Computed values

SrAlSn3 [I4mm]; PET-OMAD-S (machine-learned potential) (remark: doubtful: this method may have relaxed the cell to another structure than the given one; without LO-TO splitting); highest zone-center phonon 273 cm-1
indium manganese magnesium fluoride In₂MnMgF₆ [Fm3̄m]; DFT (r2SCAN) (remark: without LO-TO splitting); highest zone-center phonon 464 cm-1
SrPt2Zn3 [P6/mmm]; DFT (r2SCAN) (remark: without LO-TO splitting); highest zone-center phonon 218 cm-1
cesium gold chloride Cs₃AuCl₂ [I4/mmm]; DFT (PBEsol) (remark: without LO-TO splitting); highest zone-center phonon 113 cm-1
NaCdCl3 [Pm-3m]; DFT (PBEsol) (remark: without LO-TO splitting); highest zone-center phonon 266 cm-1
cobalt aluminum silicide Co₂AlSi₂ [P3̄m1]; PET-OMat-S (machine-learned potential) (remark: without LO-TO splitting); highest zone-center phonon 421 cm-1
lithium magnesium gallium sulfide LiMg₂GaS₄ [I4̄2m]; r²SCAN+D4 (remark: without LO-TO splitting); highest zone-center phonon 363 cm-1
magnesium cadmium zinc sulfide MgCdZn₂S₄ [P4̄2m], +1% biaxial strain parallel to (001); DFT (PBEsol) (remark: without LO-TO splitting); highest zone-center phonon 351 cm-1
barium zinc silicide BaZn₃Si [I4mm]; DFT (PBEsol) (remark: without LO-TO splitting); highest zone-center phonon 255 cm-1
copper gallium aluminum selenide Cu₂GaAlSe₄ [I4̄]; hybrid DFT (HSE06) (remark: without LO-TO splitting); highest zone-center phonon 353 cm-1
indium aluminum nitride InAl₂N₃ [P3m1], +2.25% biaxial strain parallel to (101̄0); DFT (r2SCAN) (remark: without LO-TO splitting); highest zone-center phonon 809 cm-1
rubidium nickel hydride RbNiH [Cmcm]; hybrid DFT (HSE06) (remark: doubtful: the cells may be in different spin or electronic states, so their differences needn't come from the stated change; without LO-TO splitting); highest zone-center phonon 1417 cm-1
C3S2 [Cmce], at 0.5 GPa; DFT (LDA) (remark: doubtful: it relaxed to a cell whose proportions differ from the given one's by over 8%; without LO-TO splitting); highest zone-center phonon 2167 cm-1
WFe3Si2 [P4/mmm], +1.5% uniaxial strain along [100], other dimensions held; SevenNet-0 (machine-learned potential) (remark: without LO-TO splitting); highest zone-center phonon 353 cm-1
AgAsNa₂Se₄ [I4̄]; MACE-MPA-0 (machine-learned potential) (remark: without LO-TO splitting); highest zone-center phonon 249 cm-1
S₅TeW₃ [Cm]; r²SCAN+D3(BJ) (remark: without LO-TO splitting); highest zone-center phonon 425 cm-1
lanthanum vanadate (LaVO₄) [I4₁/a]; DFT (r2SCAN) (remark: without LO-TO splitting); highest zone-center phonon 851 cm-1 [experiment: LaVO4 (P21/c): highest zone-centre phonon 882 cm⁻¹ (single crystal, polarized Raman)]
intermetallic CaCu₂Sn₂ [C2/m]; hybrid DFT (HSE06) (remark: without LO-TO splitting); highest zone-center phonon 213 cm-1
intermetallic LaNb₂Ru₃ [P4/mmm], +0.8% biaxial strain parallel to (100); hybrid DFT (HSE06) (remark: without LO-TO splitting); highest zone-center phonon 289 cm-1
Sr4O3F2 [C2/m]; PET-OMAD-S (machine-learned potential) (remark: without LO-TO splitting); highest zone-center phonon 404 cm-1
O₈Pb₂SiSn [Immm]; DFT (PBEsol) (remark: without LO-TO splitting); highest zone-center phonon 731 cm-1
lithium bismuth fluoride Li₅BiF₈ [C2/m]; DFT (PBEsol) (remark: doubtful: it relaxed to a cell whose proportions differ from the given one's by over 8%; without LO-TO splitting); highest zone-center phonon 494 cm-1
cesium rubidium lutetium iodide CsRb₂LuI₆ [R3]; DFT (r2SCAN) (remark: without LO-TO splitting); highest zone-center phonon 124 cm-1
cesium silver cadmium oxide CsAgCdO₂ [C2/m], at the lattice parameters of CsNaCdO₂; DFT (r2SCAN) (remark: without LO-TO splitting); highest zone-center phonon 482 cm-1